Computed values

At the DFT-PBEsol level, a freestanding sheet of VPt2Se6 shows a work function of 5.29 eV.

At the DFT (LDA) level, Ti2SiGe (P-6m2) (-1% (11-20) biaxial strain) shows a volume per atom of 16.4 Å^3/atom.

According to DFT-PBEsol, cubic perovskite CsSnCl3 has a crystal density of 3.524 g cm⁻³, a mean NN distance of 2.992 Å, a lattice constant a of 5.525 Å and a Cl-site bond length averaged over the 2 nearest neighbours of 2.763 Å. Measurements on it find a = 5.589 Å (powder XRD). Measurements on CsSnCl3 (monoclinic, P21/c) find a density of 3.45 g/cm³ (single crystal, directly measured density).

According to HSE06@PBE, Cs2SnICl5 (I4mm) (+3% (100) biaxial strain) has a calculated E_gap of 2.76 eV.

At the DFT (LDA) level, GaAl2B2N5 (Cm) (-2% uniaxial deformation along [001]) shows a m_e* of 0.45 m0.

According to DFT-PBEsol, Si3CO8 (C2) (+0.75% (001) biaxial strain) has a longest O bond length in the first coordination shell of 1.621 Å and a perpendicular strain ε_⊥ along the (001) normal of -0.072 %.

At the GW (G₀W₀@LDA) level, ZnO shows a calculated minimum direct band gap of 2.197 eV. When it is measured, the band gap is 3.37 eV (wurtzite).

At the DFT-r2SCAN level, LaSi2NbO8 (I-4m2) shows a volume per atom of 11.9 Å^3/atom.

At the DFT (LDA) level, a freestanding sheet of WMoSe4 (biaxial in-plane strain ε = +1.5%) shows an average in-plane stress σ_2D (+ tensile, − compressive) of 2.158 N/m.

At the DFT-PBEsol level, chalcopyrite CuInSe2 (+0.75% (001) biaxial strain) shows a volume per atom of 24.2 Å^3/atom. As measured, unstrained CuInSe2 (I-42d) has a volume of 24.26 Å³/atom (diffraction).

At the SevenNet-0 (machine-learned potential) level, BiAlO3 (I4/mcm) shows a formation energy of -2.09 eV/atom.

At the DFT-PBEsol level, RuAl2 (I4/mmm) (-1% (001) biaxial strain) shows a lattice constant a of 3.096 Å, a lattice constant c of 8.500 Å, a crystal density of 6.320 g cm⁻³, a mean NN distance of 2.571 Å, a d_min(Ru–first shell) of 2.571 Å and a longest Ru bond length in the first coordination shell of 3.096 Å. Measurements on unstrained RuAl2 (Fddd) find a density of 6.206 g/cm³ (X-ray).